Calculated properties

MnSnS2 (C2/m); TPSS; maximum spin magnetic moment on a single atom 4.238 μ_B
BaCaFeNbO6 (F-43m); revPBE; maximum spin magnetic moment on a single atom 3.822 μ_B
H2MnO2, 2D form, +1% biaxial strain in its plane; PBE+D2; maximum spin magnetic moment on a single atom 4.178 μ_B
CrVSe4 (Imma); HSE06 hybrid DFT; maximum spin magnetic moment on a single atom 2.943 μ_B
CuHgMnF6 (P-31c); r2SCAN meta-GGA; maximum spin magnetic moment on a single atom 4.510 μ_B
Ba4VRe2O12 (R-3m); PBE+U; maximum spin magnetic moment on a single atom 2.270 μ_B
Ba2La2MnO6 (I4/mmm); DFT (PBEsol); maximum spin magnetic moment on a single atom 3.474 μ_B
cubic perovskite KFeF3; DFT (PBE) (remark: not the ground state); maximum spin magnetic moment on a single atom 3.355 μ_B; vs lab value: ordered moment = 4.42 μB (for Fe)
Cr2Se3 (R-3); HSE06 hybrid DFT; maximum spin magnetic moment on a single atom 2.995 μ_B; vs lab value: ordered moment = 2.6 μB (for Cr, 6.5 K, quoted from the magnetic structure study of Adachi et al.)
beta-MnO2 (P42/mnm); PBE+D3(BJ) (remark: not the ground state); maximum spin magnetic moment on a single atom 2.702 μ_B; total-energy difference E − E_Pnma 1.29 meV atom⁻¹; vs lab value: ordered moment = 2.34 μB (rutile, for Mn, neutron scattering)
MnNi3O4 (P2/m), +2% biaxial strain in the (001) plane; DFT (PBEsol) (remark: doubtful: differences from other cells or methods may come from unequal k-meshes, smearings or other settings); maximum spin magnetic moment on a single atom 3.666 μ_B
Eu2Ru5Ge9 (I4/mmm); PBE+U; maximum spin magnetic moment on a single atom 6.670 μ_B
Rb4NiBi2 (C2221); DFT (PBE); maximum spin magnetic moment on a single atom 0.860 μ_B
CdMnSSe (P3m1), spins ferromagnetic; vdW-DF-C09; maximum spin magnetic moment on a single atom 4.530 μ_B
NaV6O15F (Amm2); PBE+U; maximum spin magnetic moment on a single atom 0.000 μ_B
La2FeAlO6 (Fm-3m); DFT (PBE) (remark: not the ground state); maximum spin magnetic moment on a single atom 0.877 μ_B
CaLa2VO6 (R-3); r2SCAN meta-GGA; maximum spin magnetic moment on a single atom 0.950 μ_B
LiCrS2 (C2/m), +1.6% biaxial strain in the (001) plane; HSE06 hybrid DFT; maximum spin magnetic moment on a single atom 2.992 μ_B; vs lab value: unstrained LiCrS2 (P-3m1): ordered moment = 2.26 μB (powder, for Cr, neutron diffraction)
K2CoAlF7 (Imma); r2SCAN meta-GGA; maximum spin magnetic moment on a single atom 2.780 μ_B
LaMnO3 (R-3c), spins ferromagnetic; r2SCAN meta-GGA; maximum spin magnetic moment on a single atom 3.727 μ_B; vs lab value: LaMnO3 (Pnma): ordered moment = 3.7 μB (for Mn)
alpha-Cr2O3, +1% biaxial strain in the (11-20) plane; r2SCAN meta-GGA; maximum spin magnetic moment on a single atom 2.752 μ_B; vs lab value: unstrained Cr2O3 (R-3c): ordered moment = 2.8 μB (for Cr, 4.2 K)
Cd2CrO4 (Fmmm); DFT (PBEsol) (remark: not the ground state); maximum spin magnetic moment on a single atom 1.456 μ_B
NaZnCoF6 (P42nm); PBE+U; maximum spin magnetic moment on a single atom 3.260 μ_B
KBa2V3O10 (P4/mmm); r2SCAN meta-GGA; maximum spin magnetic moment on a single atom 0.000 μ_B